DFT results

According to r2SCAN+U+rVV10, monoclinic CuGeO3 (copper germanate) (C2/m) has a calculated band gap of 1.94 eV. In experiments on CuGeO3 (orthorhombic chain germanate, Pmma), the band gap is 3.5 eV (optical absorption). At the DFT (r2SCAN) level, dysprosium pyrogermanate pyrochlore (remark: 4f levels left out) shows a calculated band gap of 4.00 eV. According to r2SCAN+rVV10, Ba3Ni2Ge2S3 (I4/mmm) has a calculated band gap of 0.00 eV. At the hybrid DFT (HSE06) level, trigonal CsBa6HfRu4O18 (P3m1) shows a calculated band gap of 1.24 eV. At the G0W0 with spin-orbit coupling level, realgar (As4S4) (P21/c) shows a calculated band gap of 2.95 eV. In experiments on it, the band gap is 2.5 eV (realgar). According to DFT (r2SCAN), rhombohedral Sc2Pd6B (R-3m) has a calculated band gap of 0.00 eV. According to SCAN, tetragonal LaMnSi3 (I4mm) has a calculated band gap of 0.00 eV. According to hybrid DFT (HSE06), cubic Tc3As7 (Im-3m) has a calculated band gap of 0.00 eV. At the hybrid DFT (HSE06) level, orthorhombic Ba7PtTi32O72 (Amm2) shows a calculated band gap of 3.35 eV. According to DFT (r2SCAN), cubic MnCu4Sn (F-43m) has a calculated band gap of 0.00 eV. At the r2SCAN+rVV10 level, rhombohedral In3Se4 (R-3m) shows a calculated band gap of 0.00 eV. As measured, In3Se4 (phase not stated) has an optical gap of 0.55 eV (approximate, self-doped n-type). According to DFT (r2SCAN), LiCo2Al (I4/mmm) has a calculated band gap of 0.00 eV. According to hybrid DFT (HSE06), wittichenite (BiCu3S3) has a calculated band gap of 1.71 eV. As measured, it has an optical gap of 1.45 eV (approximate value). At the hybrid DFT (HSE06) level, Zn2SeS (P-4m2) shows a calculated band gap of 2.81 eV. At the DFT (r2SCAN) level, orthorhombic Ba2CO4 (Pnma) shows a calculated band gap of 5.00 eV. According to r2SCAN+rVV10, KSc2B2O2 (R-3m) has a calculated band gap of 0.00 eV. At the DFT-PBEsol level, tetragonal Rb4SrZr8W52Bi8 (P4/mmm) shows a calculated band gap of 0.00 eV. At the an optimally tuned hybrid with spin-orbit coupling level, ilmenite cadmium metastannate (R-3) shows a calculated band gap of 3.37 eV. Measurements on it find a band gap of 3.07 eV (ilmenite). According to DFT (r2SCAN), rhombohedral Tl2CdO2 (R-3m) has a calculated band gap of 0.79 eV. According to hybrid DFT (HSE06), tetragonal Hf5H4S2 (I4/mmm) has a calculated band gap of 0.00 eV. According to hybrid DFT (HSE06), Ag6GeO4(SO4) (I41/amd) has a calculated band gap of 0.88 eV. At the DFT-PBEsol level, trigonal NiCu2In4Sn2 (P-3m1) shows a calculated band gap of 0.00 eV. At the hybrid DFT (HSE06) level, tetragonal Ba3Sc2O5Cl2 (I4/mmm) shows a calculated band gap of 5.25 eV. At the r2SCANh level, rhombohedral IrIn8Ga24P31 (R3m) shows a calculated band gap of 1.86 eV.